Simulation summary

When the (110) surface of InSb (F-43m) is measured, the electron affinity is 4.59 eV (single crystal, (110) face, photoelectric threshold minus gap).
Task: estimate the PBE result for a (110) slab of indium antimonide-I (14.1 Å film).
Answer: EA 4.11 eV

Q: What does PBEsol give for a (11-20) slab of Al<sub>2</sub>PSb (P3m1) (8.2 Å film)?
A: The EA is 3.93 eV.

Q: What does LDA give for a two-dimensional structure of MoS<sub>2</sub>Te<sub>2</sub>W (Cm) (1 layer) (remark: doubtful)?
A: The EA is 4.92 eV.

Task: estimate the PBE result for a two-dimensional structure of SSe<sub>3</sub>Sn<sub>2</sub>.
Answer: EA 5.21 eV

Task: estimate the rSCAN result for a (010) slab of lithium hafnate (Li<sub>2</sub>HfO<sub>3</sub>) (C2/c) (8.9 Å film).
Answer: EA 2.11 eV

Measurements on SnS2 (P-3m1) find an electron affinity of 4.16 eV (single crystal, 300 K, slight surface contamination, possible band bending, XPS and IPES).
Q: What does r²SCAN+D3(BJ) give for a two-dimensional structure of 1T-tin disulfide (1 layer)?
A: The EA is 5.18 eV.

Task: estimate the HSE06 result for a two-dimensional structure of GeSb<sub>2</sub>Se<sub>2</sub>Te<sub>2</sub> (R3m) (2 layers) (remark: doubtful: the step to a band edge, which was taken from another method's bands, may not hold here).
Answer: EA 4.68 eV

Q: What does PBE give for a (010)-oriented slab of AlAs<sub>3</sub>GaIn (about 10 Å thick ({100} on the underlying tetragonal axes))?
A: The EA is 4.15 eV.

Task: estimate the HSE06+D3(BJ) result for a (11-20) slab of Al<sub>2</sub>NP (R3m) (10.3 Å film).
Answer: EA 3.75 eV

Q: What does r2SCAN give for a (001) slab of BC8 carbon (6.7 Å film, hydrogen-capped)?
A: The EA is 0.60 eV.

Measurements on GeSe (Pnma) find an electron affinity of 4.27 eV (ionisation energy less the band gap).
Task: estimate the PBE result for a (11-20) slab of rhombohedral germanium selenide (11.7 Å film).
Answer: EA 4.01 eV

Q: What does PBEsol give for Mo substituting for W (Mo<sub>W</sub>) in a sheet of tungsten diselenide (WSe<sub>2</sub>) (1 in 12)?
A: The EA is 3.57 eV.

In experiments on BN (cubic, F-43m), the electron affinity is -0.3 eV.
Q: What does HSE06@PBE give for a sheet of BN (Fmm2) (4 layers)?
A: The EA is 1.56 eV.

Task: estimate the revPBE result for a (100)-oriented slab of cesium bifluoride (CsHF<sub>2</sub>) (about 9 Å thick (on the ordered crystal's own axes)).
Answer: EA 0.97 eV

Task: estimate the r²SCAN+rVV10 result for a (010) slab of HgMg<sub>2</sub>O<sub>4</sub>Zn (Amm2) (12.0 Å film).
Answer: EA 4.83 eV

Q: What does PBE+D3(BJ) give for a sheet of BiSbSeTe2 (C2/m) (2 layers)?
A: The EA is 4.46 eV.

Measurements on LiNbO3 (R3c) find an electron affinity of 1.5 eV.
Task: estimate the PBE result for a (11-20) slab of ferroelectric lithium niobate (R3c) (7.7 Å film).
Answer: EA 4.27 eV

Q: What does PBE give for a (11-20) slab of C<sub>2</sub>SiTi (P3m1) (9.7 Å film)?
A: The EA is 3.12 eV.

In the lab, CuInSe2 (chalcopyrite, I-42d) shows an electron affinity of 4.6 eV (300 K).
Q: What does PBEsol give for a (110) slab of α-copper indium diselenide (6.1 Å film)?
A: The EA is 4.54 eV.

Q: What does HSE06 give for a (010) slab of PdSSe (P2<sub>1</sub>/c) (11.5 Å film)?
A: The EA is 4.73 eV.

Task: estimate the PBE0@PBE result for a two-dimensional structure of Al<sub>3</sub>GaIn<sub>4</sub>Se<sub>4</sub>Te<sub>4</sub> (remark: doubtful).
Answer: EA 4.03 eV

Task: estimate the HSE06 result for the (11-20) surface of YAlN2 (R-3m) (6.4 Å film).
Answer: EA 1.64 eV

Q: What does HSE06@PBE give for a (110) slab of HfS<sub>4</sub>Sn (Imma) (5.1 Å film)?
A: The EA is 4.49 eV.

Q: What does HSE06 give for a two-dimensional structure of AlBN<sub>2</sub>?
A: The EA is 1.65 eV.